DFT results

We ran PBEsol on Pb2Sn2SeS2Te (space group Pmmm, #47) and found that its E_f is -0.42 eV/atom.

We ran PBEsol on Rb2WOCl5 (space group I4mm) (+1.5% uniaxial strain along [001]) and found that its mean atomic volume is 26.4 A^3/atom.

When C54-titanium disilicide (-1.2% uniaxial strain parallel to [001]) is calculated with r²SCAN, the mean atomic volume is 13.8 A^3/atom. Experiment gives unstrained TiSi2 (Fddd) a volume of 14.14 Å³/atom (diffraction).

When cesium lithium mercury telluride (CsLiHgTe2) (space group I-4m2, #119) is calculated with PBEsol, the lowest optical-branch frequency at the BZ center (negative for an imaginary mode) is 42.59 cm^-1.